crystal, space group, system, measured, functional, remark, result
Li4Si2S3, "P-3m1, no. 164", -, -, r2SCAN, -, volume 18 Å³ per atom
Li4OI2, I4/mmm, -, -, r2SCAN, -, electronic permittivity by r2SCAN 3.72
YNiAl4, Cmcm, -, -, r2SCAN, -, density 4.15 g/cm³; energy above competing phases -3 meV/atom; cohesive energy 4.44 eV/atom; states at Fermi level 0.32 per eV per atom
Ba3SnO, "Imma, no. 74", -, -, r²SCAN+rVV10, -, density 5.65 g/cm³; cohesive energy 4.27 eV/atom; states at Fermi level 0.022 per eV per atom
"Ge, doped with 10^19.7 cm⁻³ Ga, grown at 900 °C", -, -, -, "HSE (25% exact exchange in Si, 33% in Ge)", -, acceptor level 0.00983 eV
SrEuBr2F2, "P4mm, no. 99", -, -, r²SCAN+rVV10, the magnetic order is undecided, largest atomic moment 6.77 μB; magnetisation 0.64 T; lead of parallel spins over the best other order 0.0 meV per magnetic atom
K2SiO3, Cmcm, -, -, HSE06, -, calculated band gap 5.6 eV
Li2SiS3, "Cmc21, no. 36", -, "density 1.97 g/cm³ (equilibrium orthorhombic, calculated from lattice parameters)", r²SCAN+rVV10, -, density 1.98 g/cm³; energy above competing phases -14 meV/atom; cohesive energy 4.09 eV/atom
hexagonal Mg2Ni, P6222, -, -, r2SCAN, -, net magnetic moment 0.0 μB per atom
LiYSn(1 1 1), "F-43m, no. 216", -, -, PBE, -, surface energy 0.7 J/m²
SnGeO2, P21, -, -, vdW-DF3-opt2, -, volume 18 Å³ per atom
10^20.7 cm⁻³ Nb-doped WS2 from growth at 1000 °C and anion share 0.85, -, -, -, HSE06 defect energies with mass action, -, log10 of the holes per cm³ 20.70; log10 of the solubility per cm³ 20.61; supersaturation 0.0622 eV
Cs8Nb2O9, "P-1, no. 2", -, -, r2SCAN, -, formation energy -2.2 eV per atom
HfAgGa, P-6m2, -, -, r2SCAN, -, net magnetic moment 0.0 μB per atom
ThRuGe2, Pnma, -, -, PBEsol, -, volume 19 Å³ per atom
C-doped Al16Ga30B2N48 under −1.05% strain, -, -, -, HSE (32% exact exchange) with Kumagai-Oba charge correction, -, (+/−) depth 0.286 eV; correlation energy U -0.189 eV
"HfO2: monoclinic HfO2 with 1 Al added, and 1 Hf and 2 O removed, in charge state +1, structure abcc74", -, -, -, r2SCAN, -, energy from the start -0.20 eV
20 nm P-doped Si layer (1×10²¹ cm⁻³) on a substrate doped with B (1×10¹⁸ cm⁻³) after annealing at 1250 °C for 0.007 s, -, -, -, r²SCAN solubility by mass action in a pair-diffusion simulation, -, active dopant at the surface 33.8 10¹⁹ cm⁻³
CoGe, Pnma, -, -, r2SCAN, -, volume 13 Å³ per atom
LuYPd2, "Fm-3m, no. 225", -, -, r2SCAN, -, density 9.57 g/cm³; energy above competing phases 24 meV/atom; cohesive energy 5.07 eV/atom; states at Fermi level 0.54 per eV per atom
10^19.5 cm⁻³ Li-doped ZnTe from growth at 1000 °C and anion share 0.85, -, -, -, HSE (33% exact exchange) defect energies in mass action, -, log10 of the holes per cm³ 19.22
SnGeO3, "R-3, no. 148", -, -, an optimally tuned hybrid (PBE-based), -, tuned share of exact exchange at short range 39.5 %; spread of the Wannier function that it's tuned on 2.10 Å²
4H-ZnS, P63mc, -, "volume 19.81 Å³/atom (4-layer polytype, diffraction)", r²SCAN+rVV10, -, volume 19 Å³ per atom
calcium silicofluoride (CaSiF6), "R-3, no. 148", -, CaSiF6 (tetragonal): formation enthalpy -2824 kJ/mol (298.15 K), HSE06+D3, -, formation energy -3.7 eV per atom
20 µm thick 3C-BP layer doped at 2 × 10¹⁵ cm⁻³, -, -, -, "PBE electron-phonon scattering with PBE bands corrected to HSE06, in an energy-diffusion equation", -, electrons' drift velocity at breakdown 1.34 10⁷ cm/s
Ba3SiO, "Pnma, no. 62", -, -, r2SCAN, -, density 4.90 g/cm³; energy above competing phases -28 meV/atom; cohesive energy 4.13 eV/atom
titanium diphosphide (TiP2), "I4/mcm, no. 140", (1 1 0) surface plane, -, "PET-MAD (on structures that it relaxed, not DFT)", -, "barrier to splitting gaseous H2O by a learned potential, which relaxed the structures 0.00 eV; barrier to splitting adsorbed H2O by a learned potential, which relaxed the structures 0.47 eV"
"crystal of BAs with beryllium doping of 10^19.42 per cm³, thermally annealed at 575 °C following 775 °C growth at anion share 0.5 under hydrogen at 10^−3 bar", -, -, -, "HSE (25% exact exchange, 33% in cubic BN) defect energies in mass action", an upper limit, log10 of the compensating charge per cm³ 12
TaBO4, I41/amd, -, density 7.86 g/cm³ (behierite), r2SCAN, -, density 8.00 g/cm³; energy above competing phases -64 meV/atom; cohesive energy 7.14 eV/atom
K4NaAlS4, "I222, no. 23", -, -, HSE06, -, calculated band gap 3.8 eV
ScNiSi3(1 3 1), "Cmmm, no. 65", no spin, -, r2SCAN, -, work function 4.4 eV
Ba2CaScSi2(0 0 1), "P-4m2, no. 115", -, -, PBE, -, work function 1.9 eV